When half-Heusler ZrCoBi (under uniaxial strain of -1% in the [001] direction) is calculated with r²SCAN, the strain energy is 1.527 meV atom⁻¹ and the stress along the uniaxial loading direction (positive for tension) is -2.423 GPa.

We ran PBE+D4 on SrO in P63/mmc (started as P63/mmc) and found that its calculated lowest direct bandgap is 3.040 eV. In experiments on SrO (phase not stated), the smallest direct gap is 5.79 eV (2 K, at X).

We ran PET-OMat-S (machine-learned potential) on Mn3Fe2RuAs3 in Amm2 (-0.8% uniaxial strain along [100]) and found that its cell volume per atom is 13.6 Å³ per atom.

We ran vdW-DF-cx on Ge₂Mo₃C₃Sn₂ in #156 and found that its cell volume per atom is 17.6 Å³ per atom.

When HfTi₂VO₈ in #115 is calculated with PET-OMat-S (machine-learned potential), the minimum optical phonon frequency ω_min at the Γ point (imaginary modes negative) is -70.50 1/cm.

When AlGaPSb in #6 is calculated with MACE-MPA-0 (machine-learned potential), the θD from the mean sound velocity is 318.3 K.

When Mg₂ZnO₃ in #164 (under uniaxial strain of +2% in the [0001] direction) is calculated with HSE06@PBE, the calculated VBM–CBM gap is 4.52 eV.

When MnP-type iridium monosilicide in #62 is calculated with PBEsol, the cell volume per atom is 14.1 Å³ per atom. Experimentally, it has a volume of 13.99 Å³/atom (diffraction).

When ordered Mg₀.₆Zn₀.₄Se in #139 (at 20 GPa) is calculated with PBE, the calculated VBM–CBM gap is 0.16 eV.

When ScIn2YN4 in C2/m is calculated with PBEsol, the average electron effective mass is 0.21 m0.

We ran revPBE on CuCo₂Ni in #166 and found that its calculated VBM–CBM gap is 0.00 eV.

We ran PET-MAD-S 1.6 (machine-learned potential) on CuNbP₂ in #166 (remark: doubtful: it relaxed to a cell whose proportions differ from the given one's by over 8%) and found that its E_f is -0.26 eV atom⁻¹.

We ran MACE-MPA-0 (machine-learned potential) on ordered TaAs₀.₅P₀.₅ in #44 (+1% [010] uniaxial strain, lateral dimensions fixed) and found that its strain energy is 1.821 meV atom⁻¹ and its stress along the uniaxial loading direction (positive for tension) is 3.481 GPa.

When Mo₂SSe₂Te in #156 (-1.6% (0001) biaxial strain) is calculated with LDA, the strain energy is 8.080 meV atom⁻¹ and the mean in-plane stress (negative in compression) is -3.956 GPa.

When NaLaHf₂O₆ in #121 is calculated with HSE06@PBE, the calculated VBM–CBM gap is 6.15 eV.

When ordered ZnS₀.₅Se₀.₅ in #115 (+2.25% (001) biaxial strain, out-of-plane dimension fixed) is calculated with LAK, the strain energy is 8.404 meV atom⁻¹ and the mean in-plane stress (negative in compression) is 2.681 GPa.